monoclinic Br12Ca5Sr (C2/m, #12); r2SCAN+rVV10; V/N: 33 Å3/atom
orthorhombic Ge6LaMn6 (Immm, #71); DFT-r2SCAN; V/N: 17 Å3/atom
tetragonal AgAu4Pd4 (I4/mmm, #139); DFT-r2SCAN; V/N: 16 Å3/atom
hexagonal IrMn3Sc2 (P6_3/mmc, #194); DFT-r2SCAN; V/N: 16 Å3/atom
tetragonal EuH2MnN (P4/mmm, #123); DFT-r2SCAN; V/N: 10 Å3/atom
hexagonal FeMn3O8 (P6_3mc, #186); r2SCAN+U; V/N: 10 Å3/atom
orthorhombic AlCl2FeO2 (Pmm2, #25); r2SCAN+U+rVV10; V/N: 16 Å3/atom
tetragonal MnPt5Se (P4/mmm, #123); DFT-r2SCAN; V/N: 16 Å3/atom
rhombohedral Li2MnO6W (R3, #146); r2SCAN+U; V/N: 9 Å3/atom
MnPdRuO6 (C2/c); r2SCAN+U; V/N: 11 Å3/atom
tetragonal AgLa2PdSb4 (P-4m2, #115); r2SCAN+rVV10; V/N: 26 Å3/atom
monoclinic C5H12ClNO (P2_1/c, #14); r2SCAN+rVV10; V/N: 8 Å3/atom; vs experiment: volume 8.64 Å³/atom (100 K, diffraction)
monoclinic Cu2S5Sn2Zr (C2/m, #12); DFT-r2SCAN; V/N: 21 Å3/atom
hexagonal Ir2NiZn3Zr3 (P-62m, #189); DFT-r2SCAN; V/N: 17 Å3/atom
triclinic AgF6Ge (P-1, #2); DFT-r2SCAN; V/N: 13 Å3/atom
trigonal MgO8RbS2 (P-3, #147); DFT-r2SCAN; V/N: 15 Å3/atom
LaOsGeSi (P21/m); DFT-r2SCAN; V/N: 20 Å3/atom
C6H6N4S4 (C2/c); r2SCAN+rVV10; V/N: 12 Å3/atom; vs experiment: volume 13.40 Å³/atom (293 K, diffraction)
hexagonal CuPbPr (P6_3/mmc, #194); DFT-r2SCAN; V/N: 25 Å3/atom
triclinic Au13Ga2 (P-1, #2); DFT-r2SCAN; V/N: 18 Å3/atom
orthorhombic As2Ga2Sc5 (Cmce, #64); DFT-r2SCAN; V/N: 20 Å3/atom
rhombohedral CuNbO3 (R-3c, #167); DFT-r2SCAN; V/N: 11 Å3/atom; vs experiment: CuNbO3 (C2/m): volume 13.54 Å³/atom (diffraction)
tetragonal Mg8SrZn4 (I4/mmm, #139); DFT-r2SCAN; V/N: 21 Å3/atom
orthorhombic Nb3O8 (Pmma, #51); DFT-r2SCAN; V/N: 13 Å3/atom